[r2SCAN] Lu2MnSn2 (C2/m): largest site-resolved magnetic moment = 3.75 μ_B, saturation magnetisation μ_0M_s = 0.00 T, abs(P(E_F)) = 0.00 %, E(lowest non-FM order) − E(FM) = -106 meV per magnetic atom
[r2SCAN] Cr3CAs (Cmcm, orthorhombic): largest site-resolved magnetic moment = 2.53 μ_B, saturation magnetisation μ_0M_s = 0.55 T, abs(P(E_F)) = 79 %, E(lowest non-FM order) − E(FM) = -149 meV per magnetic atom
[HSE06] Ca3LaCr2Ti2O12 (P1): largest site-resolved magnetic moment = 2.37 μ_B, saturation magnetisation μ_0M_s = 0.00 T, E(lowest non-FM order) − E(FM) = -5 meV per magnetic atom
[r2SCAN+U] FeTiO3 (Cc, monoclinic): largest site-resolved magnetic moment = 3.40 μ_B, saturation magnetisation μ_0M_s = 0.00 T, E(lowest non-FM order) − E(FM) = -23 meV per magnetic atom; vs experiment: FeTiO3 (ilmenite, R-3): ordered moment 4 μB (for Fe)
[PBEsol] CaNi5 (P6/mmm, hexagonal) (remark: the magnetic order is undecided): largest site-resolved magnetic moment = 0.48 μ_B, saturation magnetisation μ_0M_s = 0.30 T, abs(P(E_F)) = 42 %, E(lowest non-FM order) − E(FM) = 3 meV per magnetic atom
[r2SCAN] spinel CoRh2O4: largest site-resolved magnetic moment = 2.39 μ_B, saturation magnetisation μ_0M_s = 0.00 T, E(lowest non-FM order) − E(FM) = -10 meV per magnetic atom; vs experiment: ordered moment 3.11 μB (cubic spinel, for Co, 4 K, neutron powder diffraction)
[r2SCAN] Nd3CuSi3 (Imm2, orthorhombic) (remark: 4f moments left out; the magnetic order is undecided): largest site-resolved magnetic moment = 0.20 μ_B, saturation magnetisation μ_0M_s = 0.11 T, abs(P(E_F)) = 16 %, E(lowest non-FM order) − E(FM) = 0.0 meV per magnetic atom
[r2SCAN+U] Fe5SiO8 (P21/c, monoclinic): largest site-resolved magnetic moment = 3.88 μ_B, saturation magnetisation μ_0M_s = 0.00 T, E(lowest non-FM order) − E(FM) = -111 meV per magnetic atom
[r2SCAN] Ni3AlO6 (P-3m1, trigonal) (remark: the magnetic order is undecided): largest site-resolved magnetic moment = 1.62 μ_B, saturation magnetisation μ_0M_s = 0.36 T, abs(P(E_F)) = 100 %, E(lowest non-FM order) − E(FM) = 1 meV per magnetic atom
[r2SCAN+U] Mg3MnO4 (Cmmm): largest site-resolved magnetic moment = 4.22 μ_B, saturation magnetisation μ_0M_s = 0.00 T, E(lowest non-FM order) − E(FM) = -27 meV per magnetic atom
[r2SCAN] Fe6CoGe (R-3m, rhombohedral): largest site-resolved magnetic moment = 2.93 μ_B, saturation magnetisation μ_0M_s = 2.18 T, abs(P(E_F)) = 37 %, E(lowest non-FM order) − E(FM) = 47 meV per magnetic atom
[r2SCAN] Sc7Tl3 (Immm) (remark: the magnetic order is undecided): largest site-resolved magnetic moment = 0.49 μ_B, saturation magnetisation μ_0M_s = 0.20 T, abs(P(E_F)) = 75 %, E(lowest non-FM order) − E(FM) = 0.0 meV per magnetic atom
[r2SCAN] GdY3V4O16 (C222, orthorhombic) (remark: the magnetic order is undecided): largest site-resolved magnetic moment = 6.88 μ_B, saturation magnetisation μ_0M_s = 0.25 T, E(lowest non-FM order) − E(FM) = 0.0 meV per magnetic atom
[r2SCAN] MnFeGa (P63/mmc, hexagonal): largest site-resolved magnetic moment = 3.50 μ_B, saturation magnetisation μ_0M_s = 1.74 T, abs(P(E_F)) = 70 %, E(lowest non-FM order) − E(FM) = 29 meV per magnetic atom
[r2SCAN] MnCo2Ga4 (P4/mmm, tetragonal) (remark: the magnetic order is undecided): largest site-resolved magnetic moment = 3.10 μ_B, saturation magnetisation μ_0M_s = 0.00 T, abs(P(E_F)) = 0.00 %, E(lowest non-FM order) − E(FM) = -2 meV per magnetic atom
[r2SCAN+U] ZnNi4O8 (R-3m, rhombohedral): largest site-resolved magnetic moment = 1.68 μ_B, saturation magnetisation μ_0M_s = 0.00 T, E(lowest non-FM order) − E(FM) = -11 meV per magnetic atom
[r2SCAN] Cu3Ni4ScO12 (Im-3, cubic): largest site-resolved magnetic moment = 0.87 μ_B, saturation magnetisation μ_0M_s = 0.26 T, abs(P(E_F)) = 100 %, E(lowest non-FM order) − E(FM) = 18 meV per magnetic atom
[r2SCAN] Ti2CrPd (P4/mmm, tetragonal): largest site-resolved magnetic moment = 1.22 μ_B, saturation magnetisation μ_0M_s = 0.06 T, abs(P(E_F)) = 46 %, E(lowest non-FM order) − E(FM) = 9 meV per magnetic atom
[r2SCAN+rVV10] CaIrF6 (R-3, rhombohedral) (remark: the magnetic order is undecided): largest site-resolved magnetic moment = 0.52 μ_B, saturation magnetisation μ_0M_s = 0.10 T, E(lowest non-FM order) − E(FM) = 0.0 meV per magnetic atom
[r2SCAN] Ni6AlGe (Fm-3m): largest site-resolved magnetic moment = 0.25 μ_B, saturation magnetisation μ_0M_s = 0.16 T, abs(P(E_F)) = 67 %, E(lowest non-FM order) − E(FM) = 11 meV per magnetic atom
[r2SCAN] Mn2Ge (P63/mmc, hexagonal): largest site-resolved magnetic moment = 3.69 μ_B, saturation magnetisation μ_0M_s = 0.00 T, abs(P(E_F)) = 0.00 %, E(lowest non-FM order) − E(FM) = -58 meV per magnetic atom
[r2SCAN+U] Bi3MnO7 (Pm, monoclinic) (remark: the magnetic order is undecided): largest site-resolved magnetic moment = 2.68 μ_B, saturation magnetisation μ_0M_s = 0.23 T, E(lowest non-FM order) − E(FM) = -1 meV per magnetic atom
[r2SCAN] Mn5Ga2B2 (Cmce): largest site-resolved magnetic moment = 2.79 μ_B, saturation magnetisation μ_0M_s = 0.00 T, abs(P(E_F)) = 0.00 %, E(lowest non-FM order) − E(FM) = -69 meV per magnetic atom
[r2SCAN+U] Ba2MnO4 (I4/mmm, tetragonal): largest site-resolved magnetic moment = 2.62 μ_B, saturation magnetisation μ_0M_s = 0.00 T, E(lowest non-FM order) − E(FM) = -27 meV per magnetic atom